sodium lithium rhodium telluride (NaLi₂Rh₃Te₆) (space group R-3, no. 148) | HSE06 hybrid DFT | calculated Eg: 0.52 eV
Li2MgCdSb2 (space group P-4m2) | MACE-MPA-0+D3(BJ) (machine-learned potential) | elastic tensor component C44: 26.08 GPa | polycrystalline Poisson's ratio ν (Hill average): 0.319 | longitudinal wave velocity of the polycrystalline aggregate: 3.929 km/s | transverse wave speed cT in a polycrystalline solid: 2.026 km/s | elastic-constant Debye temperature TD: 236.5 K
intermetallic Fe₃Sn₄ (space group C2/m, no. 12), under 1.5 GPa | PET-OMat-S (machine-learned potential) | volume per atom: 18.5 Å3/atom
ordered Cd₀.₇₅Mg₀.₂₅S₀.₇₅Se₀.₂₅ (space group P4/mmm, no. 123) | PET-MAD-S 1.6 (machine-learned potential) (remark: without LO-TO splitting) | maximum zone-center phonon frequency (no LO-TO splitting): 258 cm⁻¹
calcium arsenide (CaAs) (space group P-62m, no. 189), [0001] axis strained uniaxially by +0.5% | HSE06 hybrid DFT | calculated minimum vertical band gap: 1.551 eV
cesium lanthanum zinc fluoride (CsLaZnF₆) (space group P312, no. 149) | DD-r²SCANH | calculated minimum vertical band gap: 10.96 eV
Cd₄P₂RbSb (space group R-3m, no. 166) | PET-OMat-S (machine-learned potential) | softest optical mode frequency at q = 0 (negative if unstable): 29.86 cm⁻¹
As₃B₅InP₃ (space group Cm, no. 8) | r2SCAN meta-GGA | average DOS within approximately ±0.4 eV of the Fermi level: 0.110 states/eV per atom
GeSi₅Sn₆ (space group P3m1, no. 156), (11-20) in-plane biaxial strain of -1.5% | GFN1-xTB (tight binding) | strain energy per atom: 3.894 meV/atom | average in-plane stress (tensile positive): -1.507 GPa
intermetallic RhIn₃ (space group P4₂/mnm, no. 136), (110) in-plane biaxial strain of +2.25% | DFT (PBEsol) | average DOS within approximately ±0.4 eV of the Fermi level: 0.364 states/eV per atom | strain energy per atom: 10.53 meV/atom | average in-plane stress (tensile positive): 3.295 GPa
NPb₂SbZn (space group P2₁/m, no. 11) | r2SCAN meta-GGA (remark: doubtful: it includes the strain energy of another functional's geometry) | enthalpy of formation: 0.22 eV per atom
cesium copper carbide (CsCuC₂) (space group P4/mmm, no. 123) | r2SCAN meta-GGA | calculated minimum vertical band gap: 1.828 eV
C₁₄H₈Hg₂I₄S₆ (space group P-1, no. 2), +2.25% (001) biaxial strain, out-of-plane dimension fixed | r²SCANh | calculated minimum vertical band gap: 2.774 eV
yttrium copper sulfide (YCuS₂) (space group C2/m, no. 12) | SevenNet-l3i5 (machine-learned potential) | enthalpy of formation: -1.39 eV per atom
intermetallic Ti₃Pd₅ (space group P4/mmm, no. 123), [100] axis strained uniaxially by +2.4% | AM05 | average DOS within approximately ±0.2 eV of the Fermi level: 0.733 states/eV per atom
Ag3BrI2 (space group Imm2) | DFT (PBEsol) | softest optical mode frequency at q = 0 (negative if unstable): 22.20 cm⁻¹
intermetallic TiCu₂ (space group Cmcm, no. 63), [001] axis strained uniaxially by +1.5% | DFT (PBEsol) | average DOS within approximately ±0.2 eV of the Fermi level: 0.568 states/eV per atom | strain energy per atom: 2.016 meV/atom | axial stress under uniaxial loading (tensile positive): 3.181 GPa
yttrium scandium gallium nitride (YSc₄GaN₆) (space group P2/m, no. 10), [100] axis strained uniaxially by +3% | DFT (PBEsol) | strain energy per atom: 9.793 meV/atom | axial stress under uniaxial loading (tensile positive): 9.053 GPa
Mg₂N₄SiTi (space group Pmn2₁, no. 31), +1.5% (001) biaxial strain, out-of-plane dimension fixed | HSE06+BSE | electron–hole binding energy of the lowest direct excitonic state: 0.630 eV | index of refraction n at a wavelength of 589 nm accounting for electron-hole attraction: 2.423
gold aluminum selenide (AuAlSe₂) (space group R3m, no. 160) | vdW-DF-cx | enthalpy of formation: -0.24 eV per atom
BrF₂Na (space group R-3m, no. 166) | DD-RSH-CAM | calculated minimum vertical band gap: 6.125 eV | median optical excitation energy: 14.51 eV
Cu3FePdNi3 (space group P4mm) | SevenNet-l3i5 (machine-learned potential) | softest optical mode frequency at q = 0 (negative if unstable): 71.20 cm⁻¹
chromium platinum phosphide (CrPt₅P) (space group P4/mmm, no. 123), ferromagnetic (100) planes stacked antiferromagnetically | DFT (PBEsol) | calculated Eg: 0.00 eV
CaSeO₃ (calcium selenite) (space group P2₁/c, no. 14) | HSE06+BSE | electron–hole binding energy of the lowest direct excitonic state: 1.210 eV | first bright exciton energy EX: 4.753 eV | index of refraction n at a wavelength of 589 nm accounting for electron-hole attraction: 1.968
MgIr2S6 (space group Cmmm) | MS1 | calculated Eg: 0.00 eV
intermetallic RuFeCoGa (space group F-43m, no. 216) | r²SCAN-L | net magnetization: 1.14 μ_B/atom
intermetallic MoMnNi₆ (space group P-6m2, no. 187) | r²SCAN+rVV10 | net magnetization: 0.65 μ_B/atom
AsO₈Sc₂V (space group Amm2, no. 38), (001) in-plane biaxial strain of +1.5% | DFT (PBEsol) | strong-absorption edge at α = 10 × 10⁴ cm⁻¹: 3.695 eV | reflectance R at λ = 589 nm: 14.91 % | index of refraction at 589 nm: 2.258 | extinction coefficient at 589 nm: 0.000 | index of refraction at 193 nm: 2.088 | extinction coefficient at 193 nm: 1.229
C₄Cl₃CoGeO₄ (space group R3, no. 146), under 0.5 GPa | optB88-vdW | volume per atom: 18.0 Å3/atom
intermetallic Ta₂Ni (space group I4/mmm, no. 139) | MS0 | volume per atom: 15.1 Å3/atom; vs experiment: Ta2Ni (I4/mcm): volume 15.55 Å³/atom (diffraction)
AgGe₂H₆K (space group Pm, no. 6) | r²SCAN+rVV10 | calculated minimum vertical band gap: 2.406 eV
CuGePSe (space group R3m, no. 160) | DFT (PBEsol) | volume per atom: 20.2 Å3/atom